DFT results

r²SCAN+D3(BJ) gives C$_{10}$H$_{6}$S$_{2}$ (space group P-1, #2) (at p = 0.5 GPa) a computed smallest direct gap of 2.524 eV.
evGW@r²SCAN gives SnSeTe (space group I212121) a computed smallest direct gap of 2.569 eV and a median energy of the optical transitions of 5.605 eV.
HSE06 gives Mg$_{2}$Zn$_{3}$S$_{2}$Te$_{3}$ (space group R3m, #160) (-3% strain along the [1-100] axis, no transverse cell relaxation) a computed smallest direct gap of 1.550 eV, an energy relative to the unstrained cell of 6.776 meV/atom and a uniaxial stress, positive in tension of -2.624 GPa.
r²SCAN predicts that Cu$_{2}$Sc$_{2}$SiGeSe$_{8}$ (space group C2, #5) has a computed smallest direct gap of 1.375 eV.
sX-LDA gives ZrSnPtS$_{6}$ (space group P-31c, #163) a computed smallest direct gap of 1.806 eV.
r²SCAN+D3(BJ) predicts that C$_{15}$H$_{15}$N$_{3}$O$_{2}$ (space group P-1, #2) (at p = 2 GPa) has a computed smallest direct gap of 1.464 eV.
Experimentally, BaTiS3 (quasi-1D hexagonal, P63cm) has a band gap of 0.28 eV (optical absorption). HISS gives barium titanium trisulfide (BaTiS$_{3}$) (space group Pm-3m, #221) (remark: doubtful) a computed smallest direct gap of 1.018 eV.
SCAN gives Mg2ZrTiNi4Bi4 (space group I-4) a computed smallest direct gap of 0.414 eV.
SCAN predicts that pseudocubic Si$_{3}$P$_{4}$ (space group P-43m, #215) has a computed smallest direct gap of 0.789 eV.
In experiments on unstrained SiO2 (P42/mnm), the optical gap is 8.75 eV (single crystal, 290 K, optical absorption threshold). HSE06 gives β-cristobalite SiO2 (space group I-42d) (+2.4% biaxial strain in the (100) plane) a computed smallest direct gap of 7.293 eV, an energy relative to the unstrained cell of 5.045 meV/atom and a mean in-plane stress, positive in tension of 2.547 GPa.
WC predicts that SrMg$_{2}$Te$_{3}$ (space group P-3m1, #164) has a computed smallest direct gap of 1.717 eV.
TASK gives C18H8Se4 (space group P21/c) (on the lattice of C18H8S4) a computed smallest direct gap of 2.120 eV.
HSE06 gives Nb$_{3}$VO$_{8}$F$_{4}$ (space group Pmm2, #25) (fixed TaNb$_{3}$O$_{8}$F$_{4}$ cell) a computed smallest direct gap of 2.969 eV.
LMBJ gives Zn2HgS2Te (space group I-4m2) a computed smallest direct gap of 1.526 eV.
HSE06 gives ordered HfTe$_{0.75}$Se$_{1.25}$ (space group Pm, #6) a computed smallest direct gap of 0.728 eV.
GW (G0W0 from HSE06) gives B$_{4}$P$_{3}$As (space group I-42m, #121) a computed smallest direct gap of 2.244 eV.
DD-r²SCANH gives C$_{4}$H$_{12}$Si (space group Pnma, #62) a computed smallest direct gap of 9.560 eV.
HSE06 predicts that CrNiF$_{6}$ (space group R-3, #148) ((0001) plane strained biaxially by -3%, remaining dimensions unchanged) has a computed smallest direct gap of 2.752 eV, a largest spin moment on one atom of 1.810 μB, an energy relative to the unstrained cell of 4.150 meV/atom and a mean in-plane stress, positive in tension of -1.945 GPa.
HSE06 gives Cs$_{2}$KInF$_{6}$ (space group Fm-3m, #225) (fixed Cs$_{2}$KNiF$_{6}$ cell) a computed smallest direct gap of 8.624 eV.
PBEsol0 predicts that SrCaAg$_{2}$AsP (space group P-3m1, #164) (+3% biaxial strain parallel to (0001)) has a computed smallest direct gap of 0.973 eV.
HSE06 gives In$_{3}$Ga$_{4}$SbAs$_{6}$ (space group Cm, #8) (-2% biaxial strain parallel to (001)) a computed smallest direct gap of 0.365 eV.
HSE06 predicts that ordered Si$_{0.5}$Ge$_{0.5}$C (space group P3m1, #156) (at p = 4 GPa) has a computed smallest direct gap of 4.295 eV and a hole mass (harmonic mean over directions) of 0.557 m_e.
vdW-DF3-opt1 gives BeCaO$_{2}$ (space group I-42d, #122) ((001) plane strained biaxially by +1.5%, remaining dimensions unchanged) a computed smallest direct gap of 4.735 eV.
GW (G0W0 from PBE) gives ordered In$_{0.25}$Al$_{0.75}$N (space group Pm, #6) (+3% biaxial strain parallel to (001)) a computed smallest direct gap of 3.207 eV.